1. In4PtMg (I4/mcm, No. 140), nickel atom occupying a platinum lattice site, 1 in 4: WC density of states N(E) averaged over approximately E_F ± 0.4 eV 0.389 states/eV per atom
2. PtTa2S6 (C2/m), sheet, 1 layer: rev-vdW-DF2 electron work function 5.58 eV
3. YGaAl6N8 (P-42m), neutral N vacancy (next to 3 Al and 1 Ga), 32-atom cell: r²SCAN (remark: doubtful: the moment doesn't fit the electron count, so bands are partly filled on this k-mesh) calculated max. energy gap near E_F 1.969 eV, calculated HOMO-LUMO gap 0.000 eV
4. (1 1 1)-oriented PdNa2H6 surface (Fm-3m, No. 225), 12.5 Å film: r²SCAN surface formation energy 0.21 J/m2
5. Cu4Ag4Pt3Ru3 (P-1, No. 2): GGA-PBEsol ρ 13.16 g/cc, ⟨d_NN⟩ 2.620 Å, length of lattice vector a 4.716 Å, length of lattice vector b 5.482 Å, c 8.551 Å, average bond length from Pt to its 12 closest atoms 2.691 Å
6. (1 1 0)-oriented InCu2Mg surface (Fm-3m, No. 225), 8.9 Å film: GGA-PBEsol (remark: doubtful) electron work function 4.11 eV
7. Au3Pd2CuCa6 (Cmmm, No. 65): vdW-DF3-opt1 V/N 21.8 Å³/atom
8. Hf4ZrCo5 (P4/mmm): GGA-PBEsol spin polarization around the Fermi energy -12.69 %, G_VRH 43.17 GPa, Young's modulus (Voigt–Reuss–Hill average) 118.3 GPa, single-crystal elastic constant C11 195.7 GPa, single-crystal elastic constant C12 114.5 GPa, single-crystal elastic constant C13 135.6 GPa
9. NbMg2Ca3O6 (C2, No. 5): SCAN calculated electronic band gap 0.00 eV
10. D019 Ir3Mo, yttrium atom occupying a molybdenum lattice site, 1 in 6: r²SCAN+SOC density of states N(E) averaged over approximately E_F ± 0.4 eV 0.531 states/eV per atom
11. TiTe2 (P63mc, No. 186), 2D sheet, 2 layers: HSE12s+SOC (remark: doubtful: the result may have an error that comes from the set-up or the analysis) electron work function 4.75 eV; vs measured: TiTe2 (1T-CdI2 type, P-3m1): work function = 5.5 eV ((001) face, very-low-energy electron diffraction)
12. (1 1 0)-oriented Ru5Zr4Sc surface (P4/mmm, No. 123), 9.1 Å film: r²SCAN density of states N(E) averaged over approximately E_F ± 0.2 eV 0.833 states/eV per atom
13. Sc2Se3 (P21/m), (010) surface, 3.8 Å film: HSE ⟨d_NN⟩ 2.542 Å, slab thickness between the outermost nuclei 3.012 Å, shortest interatomic distance 2.485 Å
14. Zn2Cd3MgSe6 (Cm, No. 8), sulfur atom occupying a selenium lattice site (site 4 of 6), 1 in 18: HSE03 calculated max. energy gap near E_F 1.846 eV, calculated HOMO-LUMO gap 1.846 eV
15. Al3Ga4Sb7 (R3, No. 146), neutral antisite aluminum on the antimony sublattice (next to 1 Al and 3 Ga), 28-atom cell, from the pure elements: GAM (remark: doubtful: it includes the strain energy of another functional's geometry) defect formation enthalpy ΔH_f 2.81 eV
16. PdAuBi4 (P21/c): GGA-PBEsol V/N 26.3 Å³/atom
17. Nb2ZrTe6 (C2/m, No. 12), 2D sheet, 1 layer: optB86b-vdW calculated electronic band gap 0.00 eV
18. AlAu2Ti (P4/mmm, No. 123): PBEsol+SOC net spin moment 0.22 μB/atom
19. InZnAuSc (F-43m, No. 216), copper atom occupying a zinc lattice site, 1 in 8: HSE (remark: doubtful: it includes the strain energy of another functional's geometry) substitution energy -0.30 eV
20. pyrite-type FeTe2 (Pa-3, No. 205): GGA-PBEsol V/N 19.6 Å³/atom; vs measured: FeTe2 (Pnnm): volume = 21.44 Å³/atom (diffraction)
21. Ge4P5N3 (R3, No. 146): r²SCAN density of states N(E) averaged over approximately E_F ± 0.4 eV 0.169 states/eV per atom
22. (1 0 1)-oriented WTi4Ge3 surface (I4/mcm, No. 140), 6.8 Å film: HSE12s (remark: doubtful: it includes the strain energy of another functional's geometry) surface formation energy 2.12 J/m2
23. K2Li2ThS4 (C2/m), Ba substituting for K, 1 in 8: r²SCAN (remark: doubtful: the moment doesn't fit the electron count, so bands are partly filled on this k-mesh) total magnetic moment per cell 0.556 μ_B, maximum site-projected spin moment 0.098 μ_B
24. (1 1 0)-oriented Al2Ag5 surface (I4/mmm, No. 139), 8.7 Å film: HSE calculated electronic band gap 0.00 eV